DFT results

Crystal, Symmetry, System, Theory, Remark, Result, experiment
Pb2S3, R-3m, on the lattice of Sn2S3, BEEF-vdW, -, N(E) within ~0.2 eV of E_F 0.681 states/eV per atom, -
Zn3Be3Se5Te, P3m1, -, r2SCAN meta-GGA, -, V/N 20.9 Å^3/atom, -
SrNiAuGa, R3m, -, DFT (PBEsol), -, N(E) within ~0.2 eV of E_F 0.518 states/eV per atom; mean carrier speed at the Fermi energy 6.080 10⁵ m/s; G_Hill 27.68 GPa; Hill-averaged Young's modulus 72.62 GPa; elastic stiffness coefficient c11 131.9 GPa; elastic stiffness coefficient c12 58.21 GPa, -
MgCdSTe, Pmm2, "-4.5% biaxial strain in the (001) plane, other dimensions held", DFT (PBEsol), -, computed band-gap energy 1.05 eV, -
InSbS3, C2/m, +0.5% biaxial strain in the (100) plane, PET-MAD-S 1.6+D3(BJ) (machine-learned potential), without LO-TO splitting, highest phonon wavenumber at q = 0 (without LO–TO splitting) 320 1/cm, -
α-germanium telluride, R3m, (0001) in-plane biaxial strain of -0.5%, PET-MAD-S 1.6 (machine-learned potential), -, "directionally averaged lattice thermal conductivity κ_L at 300 K 4.144 W/(m K); κ_L (⊥ c, 300 K) 4.928 W/(m K); phonon thermal conductivity along the c-axis at 300 K 2.577 W/(m K); directionally averaged lattice thermal conductivity at 300 K without isotope scattering 4.285 W/(m K)", "GeTe (rhombohedral, R3m): thermal conductivity = 3.37 W/(m K) (polycrystal, 7.8e+20 carriers per cm³, 298 K, lattice part), thermal conductivity = 8 W/(m K) (300 K, total, p-type with high carrier concentration); unstrained GeTe (R3m): thermal conductivity = 7 W/(m K) (300 K)"
pyrite-type platinum pernitride, -, uniaxial strain ε = +0.75% along [001], r2SCAN+rVV10, -, computed band-gap energy 1.56 eV, -
Zn2Ga2O5, R3m, -, DD-r2SCANH+SOC, -, computed direct band gap 4.017 eV, -
Sr2Ge, Fm-3m, -1% uniaxial strain along [111], DFT-LDA, -, total energy per atom referenced to zero strain 0.515 meV per atom; applied uniaxial stress (σ > 0 for tension) -0.378 GPa, -
W3VSi2C6, P3m1, at 5 GPa, HSE06 hybrid DFT, -, V/N 11.4 Å^3/atom, -
SrRuO3, I4/mcm, -2% uniaxial strain along [001], MACE-MPA-0 (machine-learned potential), without LO-TO splitting, highest phonon wavenumber at q = 0 (without LO–TO splitting) 638 1/cm, -
ordered Cd₀.₄Hg₀.₆Te, R3m, (0001) in-plane biaxial strain of -3%, HSE06 hybrid DFT, -, computed band-gap energy 0.41 eV, -
Lu2AsBi, R-3m, +1.2% biaxial strain in the (0001) plane, HISS, -, V/N 26.7 Å^3/atom, -
InAl4Sb5, I-4, -, r2SCAN+D3(BJ), doubtful, effective mass of electrons 0.18 m_0, -
InAl₄P₄Sb, R3m, uniaxial strain ε = +1.5% along [11-20], DFT-LDA, -, total energy per atom referenced to zero strain 1.708 meV per atom; applied uniaxial stress (σ > 0 for tension) 1.606 GPa, -
Sc₃Pd₂Ni, P4/mmm, "under uniaxial strain of -3% in the [110] direction, other dimensions fixed", DFT (PBEsol), without LO-TO splitting, highest phonon wavenumber at q = 0 (without LO–TO splitting) 255 1/cm, -
BaPt₅, P6/mmm, -, optPBE-vdW, -, N(E) within ~0.4 eV of E_F 0.756 states/eV per atom, -
magnesium telluride (MgTe), P4₂/mnm, under an applied pressure of 1 GPa, HSE06 hybrid DFT, -, computed band-gap energy 3.38 eV, MgTe (phase not stated) at ambient pressure: band gap = 3.6 eV
calcium gallate (CaGa₂O₄), Fd-3m, -, WC, -, effective mass of electrons 0.30 m_0, -
Ti₄NiCu, P4/mmm, -, DFT (PBEsol), -, V/N 14.5 Å^3/atom, -
CdInGa4, I-4m2, -, HSE06 hybrid DFT, doubtful: the cell and its end members may not have kept one structure, InGa₂–CdGa₂ mixing energy (Fd-3m endmembers as reference) 1.234 meV per atom, -
InAl2PBi2, P3m1, on the lattice of InAl2PSb2, MGGAC, -, N(E) within ~0.2 eV of E_F 0.036 states/eV per atom, -
TiPdGe, P6₃/mmc, -, DFT (PBEsol), -, V/N 15.0 Å^3/atom, "TiPdGe (P-62m): volume = 15.52 Å³/atom (293 K, diffraction)"
LaMgAg, I4/mmm, -, r2SCAN meta-GGA, -, heat of formation -0.20 eV/atom, -
ordered InAs₀.₈Sb₀.₂, I-4m2, uniaxial strain ε = +0.8% along [001], r2SCAN meta-GGA, -, lowest ω_opt(Γ) (< 0 if imaginary) 37.89 1/cm, -
In₂GaAlO₆, P-6m2, -, PBEsol+D3(BJ), -, heat of formation -2.11 eV/atom, -
Au₃TaSe₄, P-43m, -, DFT-LDA, -, "elastic stiffness coefficient c44 14.05 GPa; polycrystalline Poisson's ratio ν (Hill average) 0.294; speed of sound (longitudinal, polycrystalline) 2.703 km/s; polycrystalline shear wave velocity 1.460 km/s; θ_D from elastic constants 162.9 K", -
MgScAu₂Si₂, P-6m2, -, r2SCAN meta-GGA, -, V/N 17.5 Å^3/atom, -
Nb2TaC3, Immm, -, DFT (PBEsol), -, V/N 11.0 Å^3/atom, -
C54-titanium disilicide, -, -, HSE06 hybrid DFT, -, lowest ω_opt(Γ) (< 0 if imaginary) 196.0 1/cm, -
LaPdIrGe₂, I-4m2, -, HSE06 hybrid DFT, -, computed band-gap energy 0.00 eV, -
HfSe₂Br₂, C2/m, -, DFT-LDA, -, computed band-gap energy 1.14 eV, -